DFT results

formula & space group & case & measured & theory & remark & result \\
\hline
Fe6PdInN2 & Fm-3m & - & - & r2SCAN meta-GGA & the magnetic order is undecided & highest magnetic moment on any atom 2.46 μ_B; saturation magnetization 1.55 T; Fermi-level spin polarization magnitude 84 %; FM stabilisation energy against the most favourable competing order 1 meV per magnetic atom \\
rhombohedral TiF3 & R-3c & - & volume 14.53 Å³/atom (diffraction) & r2SCAN meta-GGA & - & volume per atom 14.3 Å3/atom \\
MgIr2 & Fd-3m & - & - & r2SCAN meta-GGA & - & density 13.84 g cm⁻³; decomposition energy ΔE$_d$ (compound minus competing phases) 111 meV/atom; atomisation energy per atom 5.54 eV atom⁻¹; D(E$_F$) 0.49 per eV per atom \\
ReNF & Pnma & - & - & r2SCAN meta-GGA & - & formation energy -0.86 eV atom⁻¹ \\
La4NiMn3O12 & R-3 & - & - & r²SCAN+rVV10 & - & volume per atom 11.6 Å3/atom \\
As$_2$BaBeLi$_2$ & C2/m, #12 & - & - & r2SCAN meta-GGA & - & formation energy -0.81 eV atom⁻¹ \\
brownmillerite-type Co$_2$O$_5$Sr$_2$ & Ima2, #46 & - & - & r2SCAN meta-GGA & - & density 5.30 g cm⁻³; decomposition energy ΔE$_d$ (compound minus competing phases) 38 meV/atom; atomisation energy per atom 5.13 eV atom⁻¹; D(E$_F$) 0.19 per eV per atom \\
B$_3$O$_5$Rb & P2$_1$2$_1$2$_1$, #19 & - & - & r²SCAN+rVV10 & - & formation energy -2.62 eV atom⁻¹ \\
AgCF$_3$O$_3$S & R$\bar{3}$, #148 & - & - & r²SCAN+D4 & - & magnetic moment per atom 0.00 Bohr magnetons per atom \\
At$_4$BeIn$_2$ & P2$_1$, #4 & gap: HSE06, wavelength: 589, thickness: 500 & - & PBE with spin-orbit coupling, by independent particles and with the shift to HSE06's gap, where absorption reaches 1 per μm & - & photon energy at which the absorption coefficient reaches 1 μm⁻¹ with spin-orbit coupling 2.13 eV \\
Cl$_3$FeRb & C2/c, #15 & - & - & PBEsol+DMFT at 600 K & - & magnetic-ion share of the DOS at whichever edge of that gap has the smaller share 93 % \\
AuNa$_2$ & I4/mcm, #140 & - & - & r2SCAN meta-GGA & - & formation energy -0.28 eV atom⁻¹ \\
CsNa2AuO2 & Pnnm & - & - & r2SCAN meta-GGA & - & density 5.67 g cm⁻³; decomposition energy ΔE$_d$ (compound minus competing phases) -2 meV/atom; atomisation energy per atom 3.17 eV atom⁻¹ \\
Bi$_3$I$_3$S$_2$Se & P6$_3$cm, #185 & - & - & r²SCAN+D4 & - & density 6.22 g cm⁻³; decomposition energy ΔE$_d$ (compound minus competing phases) 31 meV/atom \\
NaS$_2$Ta & P$\bar{6}$m2, #187 & - & - & r2SCAN meta-GGA & - & volume per atom 17.7 Å3/atom \\
Mn$_2$NiSe$_4$ & C2/m, #12 & - & - & r²SCAN+rVV10 & - & highest magnetic moment on any atom 3.84 μ_B; saturation magnetization 0.52 T; Fermi-level spin polarization magnitude 93 %; FM stabilisation energy against the most favourable competing order -24.4 meV per magnetic atom \\